First-principles data

Within PBE+D3(BJ), neutral Ga_Se in β-gallium(II) selenide (P6_3/mmc, #194) (32-atom host supercell) is found to have a mean outward shift of the defect site's first shell of neighbours of 0.073 Å and a largest shift of a host atom of 0.123 Å.

Within PBE, Ga2Al2Sb3As (Fmm2, #42) is found to have a density of 4.642 g/cm³, a mean distance to the nearest neighbour of 2.578 Å, a lattice constant a of 8.627 Å, a lattice constant b of 8.632 Å, a lattice constant c of 12.18 Å and a mean distance from As to its 4 nearest neighbours of 2.518 Å.

Within PET-OMat-S (machine-learned potential), TaW2C3 (P-6m2) (remark: without LO-TO splitting) is found to have a top optical phonon of 704 cm⁻¹.

W_Ti in B2 TiRu (Pm-3m, #221) (doped with 25% tungsten) was studied in vdW-DF2 (remark: doubtful), where its density of states within about 0.4 eV of the Fermi level equals 0.950 states/eV per atom.

Within PBEsol, Co2GaAl2(11-20) (P3m1, #156) (4.0 Å slab) is found to have a work function of 4.5 eV.

lithium bismuthate (LiBiO3) (R-3c, #167) was studied in r²SCAN, where its energy of formation equals -1.3 eV per atom.

Sn_Ga in InGaP2 (Pmn2_1, #31) (biaxial ε_∥ = -2.25% on (001), doping level 1/8) was studied in PBE, where its substitution energy equals 1.8 eV.

Within HSE06, an atomically thin sheet of In6Te3Se2S (Cm, #8) (2-layer slab) (remark: doubtful) is found to have an ionization potential of 5.5 eV.

Al_Zn in Mg3Zn2O5 (C2/m, #12) (1 out of 6) was studied in PBEsol, where its lattice constant a equals 9.976 Å, its lattice constant b equals 3.006 Å, its lattice constant c equals 7.351 Å, its mean distance from the doped site to its 6 nearest neighbours equals 1.977 Å and its change in volume per atom equals 0.975 %.

An atomically thin sheet of PbCdI4 (P2/m, #10) (thickness 1 layer) was studied in HSE06, where its ionization potential equals 6.7 eV.

Within r2SCAN+rVV10, the (10-10) surface of wurtzite CdS (P63mc) (10.7 Å film) is found to have a surface energy of 0.5 J/m².

GeSiO4 (C2) was studied in PBEsol, where its calculated band gap equals 4.4 eV.

C14 zirconium dialuminide was studied in LDA, where its density of states within about 0.4 eV of the Fermi level equals 0.385 states/eV per atom.

Within PBE0@PBE, Se_Br (site 2 of 4) in HfZrBr8 (P2, #3) (1 out of 32) is found to have a calculated gap between filled and empty levels of 2.111 eV, a net spin moment of the cell of 1 μB and a largest spin moment on one atom of 0.341 μB.

Within PBEsol, Li3InCo2O6 (C2/m, #12) (remark: doubtful) is found to have a mean electronic relative permittivity of 6.903 and a long-wavelength refractive index (mean over directions) of 2.627.

A neutral In vacancy in InAlAsSb (R3m) (28-atom cell) was studied in PBEsol, where its mean outward shift of the defect site's first shell of neighbours equals -0.267 Å and its largest shift of a host atom equals 0.320 Å.

SrCaTe2(110) (P4/mmm, #123) (19.4 Å slab) was studied in PBEsol, where its ionization potential equals 4.5 eV.

Within PBE, Mg substituting for Si (site 9 of 11) in GeSi11 (P3m1) (1 in 44) is found to have a lattice constant a of 3.874 Å, a lattice constant c of 19.38 Å, a mean distance from the doped site to its 4 nearest neighbours of 2.567 Å and a change in volume per atom of 1.062 %.

A sheet of Sn3ZnO4 (Pmm2) (2 layers) was studied in PBE+D3(BJ), where its calculated smallest direct gap equals 1.642 eV.

Within WC, an atomically thin sheet of V2Cl2FBr3 is found to have a largest spin moment on one atom of 1.960 μB.

N substituting for O (next to 2 Mg) in Mg2CdZnS2O2 (Pm) (12.5% N) was studied in HSE06@PBE, where its calculated widest gap near the Fermi level equals 1.413 eV, its calculated gap between filled and empty levels equals 1.413 eV, its net spin moment of the cell equals 1 μB and its largest spin moment on one atom equals 0.244 μB.

Within PBE, a slab model of the (311) surface of gold (Au) (thickness ~9 Å, Al replacing the outermost Au atoms) is found to have a density of states within about 0.2 eV of the Fermi level of 0.370 states/eV per atom.

Within PBEsol, Sb_Te (3-fold site) in SnGe2SeTe2 (P3m1, #156) (1 out of 8) is found to have a lattice constant a of 4.158 Å, a lattice constant c of 10.46 Å, a mean distance from the doped site to its 3 nearest neighbours of 2.766 Å and a change in volume per atom of -1.461 %.

Within PBEsol, LaAl2Ge2(11-20) (P-3m1, #164) (6.5 Å slab) (remark: doubtful: it includes the strain energy of another functional's geometry) is found to have a surface energy of 1.0 J/m².

WC-type molybdenum mononitride(11-20) (P-6m2, #187) (7.2 Å slab) was studied in PBE, where its surface energy equals 1.9 J/m².

La2BiGaBr3 (P4/mmm, #123) was studied in PBEsol, where its volume equals 32 Å³ per atom.

MnFeGe4 (I422, #97) was studied in MACE-MPA-0 (machine-learned potential), where its energy of formation equals 0.0 eV per atom.

Co2PtAl(100) (I4/mmm, #139) (7.3 Å slab) was studied in PBEsol, where its work function equals 4.8 eV.

Within PBE, As_Si (site 3 of 4) in HfZrTi2Si4 (Pm, #6) (doped with 6.25% arsenic) is found to have a density of states within about 0.4 eV of the Fermi level of 0.387 states/eV per atom.

An atomically thin sheet of antimonselite (antimony(III) selenide) (thickness 1 layer) was studied in LDA, where its ionization potential equals 5.4 eV. As measured, Sb2Se3 (orthorhombic, Pbnm setting, Pnma) has an ionisation energy of 5.13 eV ((100) face, XPS valence band edge and secondary electron cut-off).

Neutral V_Y in cubic Laves phase YRh2 (24-atom host supercell) was studied in PBEsol, where its density of states within about 0.4 eV of the Fermi level equals 0.777 states/eV per atom.

Within SevenNet-l3i5+D3(BJ) (machine-learned potential), Mg_Ga in InGaAl2N4 (Pm, #6) (1 out of 4) is found to have a substitution energy of 0.7 eV.